Q: What does PET-OMat-S+D3(BJ) (machine-learned potential) give for ordered GaSb0.2P0.6As0.2 in No. 1?
A: The cell volume per atom is 22.2 A^3/atom.

Task: estimate the PBEsol result for O4SiZr in No. 216.
Answer: cell volume per atom 23.4 A^3/atom
In experiments on O4SiZr (I41/amd), the volume is 10.86 Å³/atom (diffraction).